1. PtPdGeSi (P4mm): PET-OMat-S (machine-learned potential) formation energy -0.43 eV/atom
2. ZrNb2H4 (I41/a, no. 88): MACE-MPA-0 (machine-learned potential) lowest optical phonon at the zone centre (negative if imaginary) 118.8 cm⁻¹
3. GaAlP2 (Cm), Cm order with 50% unlike pairs: GGA-PBEsol formation energy -0.48 eV/atom
4. KLaTiO4 (P4/nmm, no. 129): HSE06 hybrid DFT calculated smallest direct gap 4.263 eV [experiment: band gap 4.09 eV (powder)]